First-principles data

We ran DFT-r2SCAN on PdFe₄Hf (F4̄3m) (+4.5% shear strain between [110] and [001]) (remark: without LO-TO splitting) and found that its highest Γ-point phonon frequency is 374 cm-1.
We ran HSE03 on InTl₂Mo₃Hf₆ (Cmmm) and found that its calculated band gap Eg is 0.00 eV.
When Sr3SiO5 (I4/mcm) is calculated with DFT-HSE06, the calculated band gap Eg is 5.56 eV.
When GeGaAsSe (P3m1) is calculated with rev-vdW-DF2, the softest optical mode frequency at q = 0 (negative if unstable) is 56.64 cm-1.
We ran DFT (LDA) on CuNbTi (P4/nmm) and found that its DOS within ~0.2 eV of EF is 0.911 states/eV per atom.
When wolframite-type MoNiO₄ (P2/c) (+2% biaxial strain in the (010) plane, other dimensions held) is calculated with r2SCAN+rVV10 (remark: not the ground state), the maximum local spin moment is 1.688 μ_B. In the lab, unstrained MoNiO4 (C2/m) shows an ordered moment of 1.62 μB (for Ni, 1.5 K, neutron powder diffraction).
We ran DFT-HSE06 on Al₃NiW₂ (R3̄m) and found that its calculated band gap Eg is 0.00 eV.
When Al₂Pd (Fm3̄m) (+4.5% shear strain between [110] and [001]) is calculated with DFT-HSE06 (remark: without LO-TO splitting), the highest Γ-point phonon frequency is 281 cm-1.
When WMoTe4 (R3m) is calculated with r2SCAN+rVV10 (remark: without LO-TO splitting), the highest Γ-point phonon frequency is 292 cm-1.
When Y₂LiO₃H (Immm) is calculated with DFT-PBEsol, the softest optical mode frequency at q = 0 (negative if unstable) is 118.7 cm-1.
We ran SevenNet-l3i5 (machine-learned potential) on Ni₃PdCr₂P₃ (Amm2) and found that its volume is 11.7 Å3/atom.
We ran DFT-PBEsol on SrPt₂SiAl (I4̄m2) (on the lattice of SrPt2GaAl) and found that its ρλ along the c-axis is 30.21 10⁻¹⁶ Ω m².
When NiSrCl₆ (R3̄m) is calculated with DFT-r2SCAN (remark: doubtful), the average electron effective mass is 0.46 m_e.
When TiSrN₂ (P4/nmm) is calculated with DFT-HSE06, the calculated band gap Eg is 1.92 eV. Experiment gives TiSrN2 (P4/nmm) a band gap of 1.63 eV (polycrystal, optical absorption edge).
We ran DFT-r2SCAN on AlGa₃PN₃ (Pm) and found that its volume is 13.0 Å3/atom.
We ran RPA@r2SCAN on L21 InNi₂Ti and found that its E_f is -0.38 eV per atom. Experimentally, it has a formation enthalpy of -114 kJ/mol, or -0.2954 eV/atom (298 K, direct reaction calorimetry).